Simulation summary

Compound  Space group  System  Theory  Calculated band gap [eV]  experiment
ordered Mg0.5Zn0.5SiSb2  I-4, tetragonal  -  PBEsol  0.48  -
AtBr3Cl3Fr3I2  Cm, monoclinic  -  HSEsol  2.92  -
BiCa2Sb2  Immm, orthorhombic  ε_biax = +2.4% in the (100) plane  PBEsol+D3(BJ)  0.00  -
Cu4SnGeS6  Cm  -  HSEsol  0.56  -
Mn2YZn  R3m, rhombohedral  -  PBEsol+DMFT  0.00  -
CuMgNiY  F-43m, cubic  in the MgScNiCu lattice  SCAN  0.00  -
Br3FHRb5  Cm, monoclinic  -  PBEsol  3.15  -
MoP2  C2/m, monoclinic  ε_biax = +1.5% in the (001) plane  HISS  0.00  unstrained MoP2 (orthorhombic Cmc21): band gap = 0 eV (metallic, no gap)
S3Zr  P2_1/m, monoclinic  +3% [010] uniaxial strain, lateral dimensions fixed  r²SCAN-L  1.53  unstrained S3Zr (ZrSe3 type, P21/m): optical gap = 2.2 eV (optical absorption)
BeS  P-3m1, trigonal  -  HSE06+D3(BJ)  4.51  BeS (F-43m): band gap = 5.5 eV
CsRhSe2  P-3m1, trigonal  -  rSCAN  1.08  -
Ca2O6WZn  I4/m, tetragonal  -  HLE16  3.17  -